Computed values

[MS-B86bl] NbIr3 (Pm-3m), Co substituting for Ir, 4.17% Co: density of states within about 0.4 eV of the Fermi level = 0.439 states/eV per atom
[GGA-PBEsol] GaAlAs2 (Pm), neutral As interstitial, 48-atom cell (remark: doubtful: the moment doesn't fit the electron count, so bands are partly filled on this k-mesh): net spin moment of the cell = 0.868 μB, largest spin moment on one atom = 0.139 μB
[r2SCAN+rVV10] Ca3CrN3 (Cmcm), (001)-oriented surface, film 5.0 angstroms in thickness (remark: doubtful: it includes the strain energy of another functional's geometry): surface energy = 1.0 J/m2
[BEEF-vdW] CaIrGaAl (R3m), (11-20)-oriented surface, film 8.5 angstroms in thickness: work function = 4.2 eV
[N12-SX] Cd2HgSeTe2 (Cm), (010) surface, 9.0 Å film: ionization potential = 5.5 eV
[SevenNet-l3i5 (machine-learned potential)] tetragonal CrB, (100)-oriented surface, film 5.8 angstroms in thickness: surface energy = 3.8 J/m2
[PBEsol+D3(BJ)] MgH2OCl2 (Pnma), (001)-oriented surface, film 16.9 angstroms in thickness (remark: doubtful: it includes the strain energy of another functional's geometry): surface energy = 1.1 J/m2
[HSE] ScMn2C2 (Fddd): volume = 10 Å³/atom
[HISS] Ca2PtAu (Fm-3m), Na_Ca, 1 out of 16: density of states within about 0.4 eV of the Fermi level = 0.321 states/eV per atom
[GGA-PBEsol] TiW3N4 (Imm2): formation energy = -0.8 eV/atom
[SevenNet-0 (machine-learned potential)] Y4Al2O9 (P21/c), V_O^{0} (site 4 of 9), 60-site supercell, all Δμ = 0 relative to the elemental phases: formation energy = 6.6 eV
[r2SCAN+rVV10] L21 NbRu2Al, Mg_Al, 1 out of 8: density of states within about 0.4 eV of the Fermi level = 0.244 states/eV per atom
[r²SCAN] Ta2MoGa2 (P4/mbm): formation energy = -0.3 eV/atom
[HISS] Ag6Al (R-3), V_Ag^{0}, 28-atom host supercell: density of states within about 0.4 eV of the Fermi level = 0.239 states/eV per atom
[PBE0] BaH2At (Cm), V_At^{0} (7-fold site), 32-atom host supercell (remark: doubtful: it relaxed to a cell whose proportions differ from the given one's by over 8%): calculated widest gap near the Fermi level = 2.775 eV, calculated gap between filled and empty levels = 1.702 eV, net spin moment of the cell = 1 μB, largest spin moment on one atom = 0.024 μB
[r²SCAN] InB3P2As2 (Amm2), V_As^{0}, 72-atom host supercell: mean outward shift of the defect site's first shell of neighbours = 0.102 Å, largest shift of a host atom = 1.835 Å
[HSE] In4Si (P-1): calculated band gap = 0.0 eV
[SevenNet-0 (machine-learned potential)] Hf3Zr2Se6Te4 (P3m1), Se_Te^{0} (site 1 of 4), 45-site supercell, all Δμ = 0 relative to the elemental phases (remark: doubtful: it includes the strain energy of another functional's geometry): formation energy = -0.8 eV
[GGA-PBEsol] TaCrAlC, (10-10)-oriented slab, thickness ≈ 8 Å, indices referred to the ordered cell (remark: doubtful): magnetic moment = 0.1 μB/atom
[LAK] AgSnCl3 (R-3), (0001) surface, 12.0 Å film: electron affinity = 3.5 eV
[r²SCAN] Cr2TiHf2N5 (R-3m), Cr_Ti^{0}, 40-atom host supercell: mean outward shift of the defect site's first shell of neighbours = -0.019 Å, largest shift of a host atom = 0.025 Å
[N12] Fe5Si (Cmmm), (010) surface, 11.8 Å film: magnetic moment = 1.5 μB/atom
[GGA-PBEsol] InAlS2 (I4/mcm), (100) surface, 7.8 Å film: work function = 5.1 eV
[GGA-PBEsol] Hf2TaNbGe2 (Immm): volume = 18 Å³/atom
[HISS] AlGeTe3 (P-31m), sheet, 2 layers: electron affinity = 3.8 eV
[GGA-PBEsol] AuSn4Sb (C2/c), (110)-oriented surface, film 11.4 angstroms in thickness: surface energy = 0.4 J/m2
[GGA-PBEsol] BaLa3 (P4/mmm): lowest optical phonon at the zone centre (negative if imaginary) = 40.30 cm⁻¹
[HSE12] Fe3Al2B2 (Cmmm), (100)-oriented surface, film 5.8 angstroms in thickness: magnetic moment = 0.9 μB/atom
[r²SCAN] Ge2Si (I41/amd), (101)-oriented surface, 3.9 Å slab, dangling bonds saturated with H: electron affinity = 2.8 eV
[WC] Ti2Ta2Co (I4/mmm), neutral Co-on-Ta antisite, 25-atom cell, from the pure elements (remark: doubtful: it includes the strain energy of another functional's geometry): formation energy = -0.7 eV
[GGA-PBEsol] PdNi2Al3 (P4/mmm), (101)-oriented surface, film 13.8 angstroms in thickness: density of states within about 0.2 eV of the Fermi level = 0.461 states/eV per atom
[HSE] fergusonite YNbO4 (C2/c), La substituting for Nb, 1 in 4: calculated widest gap near the Fermi level = 2.395 eV, calculated gap between filled and empty levels = 2.349 eV, net spin moment of the cell = 2 μB, largest spin moment on one atom = 0.494 μB [measured: undoped YNbO4 (C2/c): band gap 4.4 eV (transmittance)]